Calculated properties

[DFT (r2SCAN)] hexagonal Hf5Si3 (P6_3/mcm, #193): V/N = 18.3 Å³ per atom
[DFT (r2SCAN)] orthorhombic ordered Ge0.5Si0.5O2 (C222_1, #20): V/N = 14.3 Å³ per atom
[DFT (r2SCAN)] PdSn4 (Ccce): V/N = 24.1 Å³ per atom [measured: volume 23.55 Å³/atom (diffraction)]
[r²SCAN+U] alpha′-NaV2O5: V/N = 12.2 Å³ per atom [measured: volume 12.25 Å³/atom (295 K, diffraction)]
[DFT (r2SCAN)] alpha-MgSO4: V/N = 11.0 Å³ per atom [measured: volume 11.03 Å³/atom (300 K, diffraction)]
[DFT (r2SCAN)] monoclinic MnPt2Se6 (C2/m, #12): V/N = 23.6 Å³ per atom
[DFT (r2SCAN)] monoclinic Na3InF6 (P2_1/c, #14): V/N = 13.3 Å³ per atom
[hybrid DFT (HSE06)] SrV2O6 (Pbcn): V/N = 12.4 Å³ per atom [measured: SrV2O6 (Pnma): volume 12.49 Å³/atom (diffraction)]
[r²SCAN+rVV10] tetragonal Ag2InBSe4 (I-4, #82): V/N = 23.1 Å³ per atom
[DFT (r2SCAN)] KClO2 (Cmcm): V/N = 17.9 Å³ per atom [measured: volume 18.07 Å³/atom (293 K, diffraction)]
[DFT (r2SCAN)] orthorhombic Sr2Si5N8 (Pmn2_1, #31): V/N = 12.1 Å³ per atom
[DFT (r2SCAN)] monoclinic RbSc5S8 (C2/m, #12): V/N = 22.8 Å³ per atom
[PBE0] monoclinic ScGaO3 (C2/m, #12): V/N = 11.8 Å³ per atom
[r²SCAN+rVV10] orthorhombic BaCaSi (Pnma, #62): V/N = 32.6 Å³ per atom
[DFT (r2SCAN)] monoclinic Th4Ge3N2 (C2/m, #12): V/N = 24.1 Å³ per atom
[DFT (r2SCAN)] orthorhombic K3AuSn4 (Pmmn, #59): V/N = 37.1 Å³ per atom